Calculated properties

perovskite SrTiO3, (001) film at 0% biaxial strain, space group Cc, pseudocubic axes a ≤ b
functional: GGA-PBEsol
remark: not checked against measurements; its symmetry isn't settled
a-axis lattice constant: 3.893 angstrom
b lattice parameter: 3.893 angstrom
lattice constant c: 3.893 angstrom
volume per formula unit: 59.00 Å^3
average bond angle at anions shared by neighboring octahedra: 170.3 deg
maximum absolute deviation of the lattice angles α, β, γ from 90°: 0.1 deg

tetragonal YNi₂Si₂ in I4/mmm, tetragonal
functional: RPBE
cell parameter a: 3.9989 angstrom
lattice constant c: 9.6246 angstrom
experimental value: a = 3.959, c = 9.55 Å (diffraction)

fcc Ca in Fm3̄m, cubic
functional: GGA-PBEsol
cell parameter a: 5.4549 angstrom
experimental value: a = 5.582 Å (face-centered cubic, 298 K)

polar orthorhombic (Pca21) Hf0.5Zr0.5O2 with Ce on 12.5% of the cation sites, (111) film at -2% biaxial strain, one quasi-random Hf14Zr14Ce4O64 cell
functional: GGA-PBEsol
remark: not checked against measurements
a-axis lattice constant: 5.224 angstrom
unit-cell parameter b: 5.060 angstrom
c: 5.099 angstrom

rutile TiO2 with 1 Be for Ti and 2 Ta for Ti in 8 formula units, lowest arrangement found, stress-free, space group Cm, the ideal rutile cell's axes a ≤ b
functional: r²SCAN+rVV10
remark: not checked against measurements; the rutile cell is partly reconstructed
a-axis lattice constant: 4.607 angstrom
b lattice parameter: 4.724 angstrom
lattice constant c: 2.941 angstrom
volume per formula unit: 32.01 Å^3
maximum absolute deviation of the lattice angles α, β, γ from 90°: 0.1 deg

ZrO₂ in the polar orthorhombic Pca2_1 phase, (001) film at -3% biaxial strain
functional: r²SCAN+rVV10
remark: not checked against measurements
a-axis lattice constant: 5.113 angstrom
unit-cell parameter b: 4.909 angstrom
c: 5.190 angstrom

AlN with dual cation substitution by Ca (8.33%) and Si (8.33%) in the layered-hexagonal (h-BN-type) phase, layers held planar, clamped to the wurtzite phase's (0001) plane at -1% biaxial strain, one quasi-random Al40Ca4Si4N48 cell
functional: LDA
remark: not checked against measurements
a-axis lattice constant: 3.092 angstrom
c: 4.476 angstrom

(Be, O)-codoped zb-Al₀.₇₅Sc₀.₂₅N (Be on 4.17% of cation sites, O on 4.17% of anion sites), stress-free, one quasi-random Al34Sc12Be2N46O2 cell
functional: r²SCAN
remark: not checked against measurements
a-axis lattice constant: 4.484 angstrom

polar orthorhombic (Pca21) HfO2 with Y on 12.5% of the cation sites and compensating vacancies on 3.12% of the O sites, with the dopants filling adjacent cation planes in turn, normal to the polar phase's a axis, stress-free, Hf28Y4O62 cell
functional: r²SCAN
a-axis lattice constant: 5.253 angstrom
unit-cell parameter b: 5.085 angstrom
c: 5.103 angstrom

GaN with dual cation substitution by Ca (8.33%) and Ta (4.17%) in the layered-hexagonal (h-BN-type) phase, layers held planar, stress-free, one quasi-random Ga42Ca4Ta2N48 cell
functional: r²SCAN
remark: not checked against measurements
a-axis lattice constant: 3.376 angstrom
c: 4.716 angstrom

zinc blende ZnO, stress-free
functional: GGA-PBEsol
a-axis lattice constant: 4.548 angstrom

rutile cell of 8 TiO₂ formula units with 2 Ti replaced with Y and 1 O atom removed, lowest arrangement found, (101) film clamped to the lattice of MoO2, space group P1, the ideal rutile cell's axes
functional: GGA-PBEsol
remark: not checked against measurements
a-axis lattice constant: 4.680 angstrom
b lattice parameter: 4.855 angstrom
lattice constant c: 3.118 angstrom
volume per formula unit: 35.19 Å^3
maximum absolute deviation of the lattice angles α, β, γ from 90°: 6.6 deg